Formula, Symmetry, System, experiment, Theory, Result
scheelite-type BaWO4, -, -2.4% uniaxial strain along [001], "unstrained BaWO4 (tetragonal, I41/a): a = 5.65, c = 12.725 Å, density = 6.4 g/cm³", HSE06, unit-cell parameter a 5.699 Å; cell parameter along the c axis 12.41 Å; density 6.347 g/cm^3; average nearest-neighbor distance 1.939 Å; min. O–1NN distance 1.783 Å; d_max from O to its first coordination shell 1.783 Å
BiAs7S12, Pm, +1.6% biaxial strain in the (010) plane, -, r2SCAN+D3(BJ), unit-cell parameter a 11.18 Å; unit-cell edge length b 3.569 Å; cell parameter along the c axis 11.53 Å; density 4.037 g/cm^3; average nearest-neighbor distance 2.312 Å; min. As–1NN distance 2.248 Å
Sr2Ga2Bi, Cmmm, +1% biaxial strain in the (001) plane, -, r²SCAN, unit-cell parameter a 4.354 Å; unit-cell edge length b 15.07 Å; cell parameter along the c axis 4.543 Å; density 5.835 g/cm^3; average nearest-neighbor distance 2.987 Å; min. Bi–1NN distance 3.164 Å
PrMo2Si2C, P4/mmm, -0.75% biaxial strain in the (001) plane, "unstrained PrMo2Si2C (P4/mmm): a = 4.214, c = 5.409 Å (295 K, diffraction)", r²SCAN, unit-cell parameter a 4.192 Å; cell parameter along the c axis 5.470 Å; density 6.926 g/cm^3; average nearest-neighbor distance 2.310 Å; min. Mo–1NN distance 2.096 Å; d_max from Mo to its first coordination shell 2.096 Å
Ga8Si3GeO4, C2, +1.5% biaxial strain in the (100) plane, -, r²SCAN, unit-cell parameter a 7.051 Å; unit-cell edge length b 10.68 Å; cell parameter along the c axis 7.235 Å; density 4.748 g/cm^3; average nearest-neighbor distance 2.162 Å; min. Ga–1NN distance 2.087 Å
OsS2Br12, C2/m, at 0.5 GPa, -, r2SCAN+rVV10, unit-cell parameter a 13.73 Å; unit-cell edge length b 11.11 Å; cell parameter along the c axis 6.188 Å; density 4.499 g/cm^3; average nearest-neighbor distance 2.346 Å; min. S–1NN distance 2.198 Å
rock-salt CdTe, Fm-3m, -, CdTe (F-43m): density = 5.84 g/cm³, r²SCAN, unit-cell parameter a 6.084 Å; density 7.078 g/cm^3; average nearest-neighbor distance 3.042 Å; min. Cd–1NN distance 3.042 Å; d_max from Cd to its first coordination shell 3.042 Å
Hf3CdHg2Ga6, C2/m, at 9 GPa, -, r²SCAN, unit-cell parameter a 9.781 Å; unit-cell edge length b 5.865 Å; cell parameter along the c axis 7.043 Å; density 12.08 g/cm^3; average nearest-neighbor distance 2.839 Å; min. Hg–1NN distance 2.848 Å
RuNiCu, Imm2, at 10 GPa, -, r²SCAN, unit-cell parameter a 2.502 Å; unit-cell edge length b 3.579 Å; cell parameter along the c axis 7.703 Å; density 10.75 g/cm^3; average nearest-neighbor distance 2.502 Å; min. Ni–1NN distance 2.502 Å
Cu2HgGeSeTe3, Cm, +1.2% biaxial strain in the (001) plane, -, r²SCAN, unit-cell parameter a 8.713 Å; unit-cell edge length b 8.731 Å; cell parameter along the c axis 7.206 Å; density 6.509 g/cm^3; average nearest-neighbor distance 2.529 Å; min. Hg–1NN distance 2.781 Å
C14H12Br4, P-1, -, "a = 6.614, b = 7.177, c = 8.776 Å (single crystal, 100 K, single-crystal X-ray diffraction, on the paper's own axes)", HSE06+D3, unit-cell parameter a 6.702 Å; unit-cell edge length b 7.245 Å; cell parameter along the c axis 8.782 Å; density 2.185 g/cm^3; average nearest-neighbor distance 1.264 Å; min. H–1NN distance 1.085 Å
V8MnAu2Al, Pmmm, -, -, PBE, unit-cell parameter a 4.825 Å; unit-cell edge length b 4.827 Å; cell parameter along the c axis 14.61 Å
Mo3S2Se4, Cm, -, -, r2SCAN+D3(BJ), "unit-cell parameter a 12.88 Å; unit-cell edge length b 3.260 Å; cell parameter along the c axis 9.873 Å; density 6.304 g/cm^3; average nearest-neighbor distance 2.456 Å; ∠(a, c) of the conventional cell 122.0 degrees"
Ir2Ni, P-3m1, -, -, r²SCAN, unit-cell parameter a 2.681 Å; cell parameter along the c axis 6.334 Å; density 18.67 g/cm^3; average nearest-neighbor distance 2.569 Å; min. Ir–1NN distance 2.569 Å; d_max from Ir to its first coordination shell 2.716 Å
InGa6P3As4, R3m, -, -, r²SCAN, unit-cell parameter a 3.986 Å; cell parameter along the c axis 68.44 Å; density 4.896 g/cm^3; average nearest-neighbor distance 2.410 Å
C40 TaSi2, P6422, -, "a = 4.781 Å (hexagonal), density = 9.14 g/cm³ (given as specific gravity)", PBEsol, unit-cell parameter a 4.770 Å; cell parameter along the c axis 6.563 Å; density 9.135 g/cm^3; average nearest-neighbor distance 2.569 Å